{"formula": "Sr2CuO2Br2", "sg": "I4/mmm", "xc": "DFT-LDA", "remark": "doubtful: it relaxed to a cell whose proportions differ from the given one's by over 8%", "mean atomic volume [A^3/atom]": 18, "experimental value": "volume 19.50 Å³/atom (diffraction)"}
{"formula": "SnCuO2", "sg": "P4mm, No. 99", "xc": "PBE+D3(BJ)", "mean atomic volume [A^3/atom]": 15}
{"formula": "Ge2Sb4SeTe7", "sg": "Cm, No. 8", "xc": "r²SCAN+rVV10", "mean atomic volume [A^3/atom]": 31}
{"formula": "WMoSe4", "sg": "Cm", "xc": "vdW-DF2", "mean atomic volume [A^3/atom]": 23}